LDA predicts that VMnAl2 in P4/mmm (+3% biaxial strain in the (001) plane, other dimensions held) has a net spin moment of 0.51 μB per atom. rVV10 gives UO2Br in #63 (+0.8% axial strain in the [100] direction) a unit-cell parameter a of 4.202 angstrom, a b of 20.14 angstrom, a unit cell dimension c of 4.020 angstrom, a mass density of 6.831 g/cm^3, a ⟨dNN⟩ of 2.343 angstrom and a shortest Br–neighbor distance in the first coordination shell of 2.981 angstrom. Measurements on UO2Br (Cmcm) find a = 4.106, b = 20.2, c = 3.98 Å (diffraction, on the paper's own axes). PET-MAD-S 1.6 (machine-learned potential) predicts that K3GaH2F4 in C2/m has a lowest Γ-point phonon frequency excluding acoustic modes (imaginary reported as negative) of 40.99 1/cm. HSE06+D3(BJ) predicts that Pt3SnS8 in #164 (remark: doubtful: it includes the strain energy of another functional's geometry) has a ΔEf of -0.52 eV atom⁻¹.